{"compound": "Sm₂Te₃", "space_group": "Pnma", "method": "r2SCAN+rVV10", "shear modulus G [GPa]": 30, "elastic modulus (E) [GPa]": 76}
{"compound": "MgRh₃B₂", "space_group": "P6/mmm", "method": "DFT (r2SCAN)", "net magnetic moment μ [μB per atom]": 0.0}
{"compound": "K3La(PO4)2", "space_group": "P21/m", "method": "r2SCAN, with faces that a learned potential relaxed and DFT didn't", "nanoparticle formation energy ΔE_f at a size of 5 nm, using slab models relaxed only with a machine-learned interatomic potential [eV atom⁻¹]": -2.747}
{"compound": "Ca2SeI2", "space_group": "R-3m", "system": "(0001) surface", "method": "r2SCAN+rVV10", "χ (semilocal DFT) [eV]": 3.56, "VBM depth below vacuum (semi-local functional) [eV]": 6.61}
{"compound": "skutterudite Co₂Sn₃Se₃", "method": "hybrid DFT (HSE06)", "calculated smallest valence-to-conduction band separation at the same k-point [eV]": 1.13, "calculated band gap with SOC [eV]": 0.93}
{"compound": "monoclinic AlNbO4", "space_group": "C2/m", "system": "(001) surface", "method": "band alignment in G0W0 (on r2SCAN's bands)", "ionisation energy of the most stable surface (G₀W₀) [eV]": 8.84, "one-shot GW electron affinity at the most stable facet [eV]": 2.91}
{"compound": "gamma-GaSe", "space_group": "R3m", "method": "HSE06+D3", "calculated smallest valence-to-conduction band separation at the same k-point [eV]": 1.81, "calculated band gap with SOC [eV]": 1.71, "D_calc [g/cm3]": 5.21, "decomposition energy ΔE_d (compound minus competing phases) [meV per atom]": -85, "lab value": "band gap = 2.1 eV (Photoluminescence); GaSe (phase not stated): density = 5040 kg/m³"}
{"compound": "Ag₄SnSe₅", "space_group": "P-1", "method": "r2SCAN+rVV10", "net magnetic moment μ [μB per atom]": 0.0}
{"compound": "Hf₃ZnN", "space_group": "Cmcm", "system": "(010) slab", "method": "DFT (r2SCAN)", "E_surf [J/m2]": 2.2}
{"compound": "TlAg₇Ga₈O₁₆", "space_group": "C2/m", "method": "DFT (r2SCAN)", "ε_elec from r2SCAN": 6.56}
{"compound": "Ca16Cr15TeO48", "space_group": "P-1", "method": "r2SCAN+U", "cell volume per atom [Å³/atom]": 11}
{"compound": "W2Mo3", "space_group": "I4/mmm", "system": "(001) surface", "method": "DFT (r2SCAN)", "E_ads(N) from r2SCAN [eV]": -2.40, "E_ads(O) from r2SCAN [eV]": -1.48, "r2SCAN adsorption energy of N relative to that of O [eV]": -0.921}
{"compound": "Ge2Cl3F", "space_group": "P-1", "method": "r2SCAN+rVV10", "ΔE_f [eV atom⁻¹]": -1.2}
{"compound": "Ba₂La₃Ti₃NbO₁₅", "space_group": "P3c1", "method": "DFT (r2SCAN)", "ε_elec from r2SCAN": 5.02}
{"compound": "HfTa₂N", "space_group": "P4/nmm", "system": "temperature: 1600", "method": "PET-MAD", "max(α_a, α_b, α_c) − min(α_a, α_b, α_c) for 300–1600 K (MD, universal ML potential) [ppm/K]": 6.4}
{"compound": "Sr₂Ga₂O₅", "space_group": "Pbam", "method": "r2SCAN+rVV10", "remark": "with most of the surface rearranged", "crystal elongation from the Wulff construction": 1.05, "Wulff shape flatness": 1.04, "Wulff area fraction of the main facet family [%]": 35, "Wulff-averaged surface energy [J/m2]": 1.203, "E_f of a 5 nm nanoparticle [eV atom⁻¹]": -2.483, "Wulff crystal sphericity": 0.95}
{"compound": "Mg₂Ag₆Ga₃", "space_group": "P-1", "system": "(001) slab", "method": "DFT (r2SCAN)", "electron work function [eV]": 4.3}
{"compound": "Sc₂FeSi₂", "space_group": "C2/m", "method": "r2SCAN+rVV10", "shear modulus G [GPa]": 80, "elastic modulus (E) [GPa]": 194}
{"compound": "Hf₂ZrN₄", "space_group": "Pnma", "method": "hybrid DFT (HSE06)", "calculated smallest valence-to-conduction band separation at the same k-point [eV]": 0.60}
{"compound": "γ-brass Ag₅Zn₈", "method": "DFT (PBEsol)", "ΔE_f [eV atom⁻¹]": -0.1, "lab value": "formation enthalpy = -59.8 kJ/mol (γ-brass, 298 K)"}
{"compound": "zinc-blende GaAs", "space_group": "F-43m", "method": "derived from HSE06, and from the study of doping limits (r2SCAN+rVV10, against HSE06's band edges)", "separation of the n-type and p-type Fermi-level pinning energies [eV]": 2.61}
{"compound": "CdTi₈Sn₇F₄₈", "space_group": "Fm-3m", "method": "PBE0", "D_calc [g/cm3]": 3.03, "decomposition energy ΔE_d (compound minus competing phases) [meV per atom]": 19}
{"compound": "MgZr₃N₄", "space_group": "I4/mmm", "system": "dilute Co impurity", "method": "DFT (PBEsol)", "enthalpy of solution of Co substituting for Mg [eV]": 1.69, "solution energy of Co on the Mg site at saturation [eV]": 1.69, "ΔV per Co-for-Mg substitution [Å3]": -1.7}
{"compound": "SrAu₂O₄", "space_group": "I4₁/a", "method": "r2SCAN+U", "K_0 [GPa]": 109}